CsCl-type NiAl, +2% uniaxial strain along [111]
functional: PBE
lattice constant a: 2.904 Å
density: 5.811 g/cm³
mean distance to the nearest neighbour: 2.502 Å
shortest distance from Al to its first shell of neighbours: 2.502 Å
longest distance from Al to its first shell of neighbours: 2.555 Å
mean transverse strain: -0.381 %
experiment: unstrained NiAl (B2, Pm-3m): a = 2.887 Å; unstrained NiAl (Pm-3m): density 5.86 g/cm³

trigonal BaSr2Zr3O9 [No. 164]
functional: r2SCAN
volume: 14.5 Å³ per atom

monoclinic TiSiO4 [No. 3]
functional: MACE-MPA-0 (machine-learned potential)
remark: without LO-TO splitting
top optical phonon: 1044 cm⁻¹

MgZnO2 [P3m1], +3.6% uniaxial strain along [0001]
functional: PBE
static permittivity: 8.0

Ta2WCN2 [Pm]
functional: r²SCAN+rVV10
remark: doubtful: it includes the strain energy of another functional's geometry
energy of formation: -0.81 eV per atom

tetragonal BaSrTiHfO6 [No. 82], -1% biaxial strain in the (110) plane
functional: PET-MAD-S 1.6 (machine-learned potential)
volume: 13.1 Å³ per atom

monoclinic MgZn3O4 [No. 8], +5.4% shear strain between [010] and [100]
functional: r2SCAN
computed band gap: 1.75 eV
experiment: Mg0.25Zn0.75O (alloy, wurtzite, P63mc): band gap 3.8 eV (film, 300 K, optical absorption)

monoclinic Sn2HfGeN4 [No. 8], +2.25% uniaxial strain along [100], other dimensions held
functional: PET-OMat-S (machine-learned potential)
energy relative to the unstrained cell: 4.120 meV/atom
uniaxial stress, positive in tension: 3.559 GPa

rhombohedral Ga8P3NAs4 [No. 160]
functional: PBE+D3(BJ)
remark: doubtful: it includes the strain energy of another functional's geometry
energy of formation: -0.24 eV per atom

RbFeMo2O8 [P-3m1], -1.5% uniaxial strain along [1-100]
functional: LDA
mean transverse strain: 0.486 %

orthorhombic ZrVGe4 [No. 22]
functional: SevenNet-0 (machine-learned potential)
remark: without LO-TO splitting
top optical phonon: 232 cm⁻¹

hexagonal MoReS4 [No. 187], at 6 GPa
functional: r²SCAN+rVV10
lattice constant a: 3.126 Å
lattice constant c: 11.60 Å
density: 6.944 g/cm³
mean distance to the nearest neighbour: 2.384 Å
mean distance from the Mo site to its 6 nearest neighbours: 2.387 Å